Q: What does PBEsol give for Sn5SSe2Te2 [#160] (on the lattice of Ge5SSe2Te2)?
A: The average nearest-neighbor distance is 2.824 Å and the mean distance d_avg of the 6 nearest atoms from the Sn site is 2.848 Å.

Task: estimate the PBEsol result for Y2BiO2 [I4/mmm].
Answer: formation energy -2.77 eV/atom

Task: estimate the HSE06+D3(BJ) result for YSbOS2 [#129].
Answer: softest optical mode frequency at q = 0 (negative if unstable) -174.5 cm^-1

Task: estimate the rigid-ion Morse (force field) result for Ba3SiO5 [P-43m].
Answer: softest optical mode frequency at q = 0 (negative if unstable) 34.83 cm^-1

Q: What does PBEsol give for In4AlBi4Sb [#1]?
A: The computed energy band gap is 0.00 eV.

Q: What does HSE06 give for omega-phase Ti?
A: The cell volume per atom is 16.9 Å^3/atom.
Measurements on Ti (P63/mmc) find a volume of 17.66 Å³/atom (diffraction).

Task: estimate the PBEsol result for Zr2N [#166].
Answer: softest optical mode frequency at q = 0 (negative if unstable) 163.4 cm^-1

Task: estimate the r2SCAN result for ZnSc2SeS3 [Cm] (remark: doubtful: two programs disagree under PBEsol).
Answer: electron effective mass 1.63 m_e